Calculated properties

[r2SCAN+rVV10] BiCl₆LiNa₂ (space group #146): m* of holes parallel to the (001) plane = 9.1 mₑ, hole effective mass along c = 5.6 mₑ
[r2SCAN] Ca2Pd4ZnSb3 (space group P-4m2): absorption cross section per particle volume (C_abs/V) for a small sphere immersed in water, 400 to 700 nm = 30 μm²/μm³, absorption cross section per particle volume (C_abs/V) for a small sphere immersed in water, 700 to 1350 nm = 7.0 μm²/μm³
[r2SCAN] Bi₂LaO₄Se (space group #123): total magnetic moment per atom = 0.1 Bohr magnetons per atom
[r2SCAN + spin-orbit coupling] Cu₂RbSc₃Te₆ (space group #12): magnitude of the valence-band spin splitting = 0.00 meV, valence-band spin-splitting coefficient α = 0.00 eV Å, conduction band spin-splitting energy = 0.00 meV, spin-splitting strength α in the conduction band = 0.00 eV Å
[r2SCAN] Nb₂SiV₃ (space group #166): formation enthalpy = -0.4 eV/atom
[r2SCAN] Ag4SeF2 (space group Fdd2): L* = 54, color coordinate a* = 7, yellowness (b*) = 4, chroma (C*ab) = 8
[r2SCAN] CsRb2EuF6 (space group C2/m): ⟨V_Bader⟩(Cs) = 37.0 Å3, ⟨V_Bader⟩(Rb) = 28.6 Å3, ⟨V_Bader⟩(Eu) = 15.3 Å3, ⟨V_Bader⟩(F) = 19.2 Å3
[r2SCAN+rVV10] CaCl₂·4H₂O (space group #14): principal EFG component Vzz at the Ca site = 2.88 ×10²¹ V/m², EFG asymmetry (Ca) = 0.46, absolute value of the nuclear quadrupole coupling constant of calcium = 2.84 MHz, highest Ca NQR frequency = 0.595 MHz, principal EFG component Vzz at the Cl site = -1.83 ×10²¹ V/m², EFG asymmetry (Cl) = 0.54
[r2SCAN+rVV10 shifted to the HSE06 gap] Br₆ClNp (space group #12): theoretical energy difference ΔE (absorption onset minus band gap) = 0.22 eV, threshold energy for direct absorption of 10 per micrometer = 2.25 eV, direct-transition absorption coefficient α(589 nm) = 5.2 per μm, photovoltaic efficiency limit of a 0.5 μm film from direct optical transitions = 22.8 %
[r2SCAN] orthorhombic LaO₃Yb (space group #62): cell volume per atom = 15 Å^3/atom; vs expt.: LaO3Yb (Pna21): volume 14.65 Å³/atom (diffraction)
[r2SCAN+U] K2NiF4-type F₄NiRb₂: G-modulus = 22.0 GPa, Young's modulus = 57.4 GPa, Poisson coefficient = 0.30, density = 4.43 g/cc, modulus of hydrostatic compression = 48.0 GPa, AU = 1.2
[r2SCAN+rVV10] Bi₃SbSc₄ (space group #13): principal EFG component Vzz at the Sb site = -0.06 ×10²¹ V/m², EFG asymmetry (Sb) = 1, absolute value of the nuclear quadrupole coupling constant of antimony = 0.839 MHz, highest Sb NQR frequency = 0.222 MHz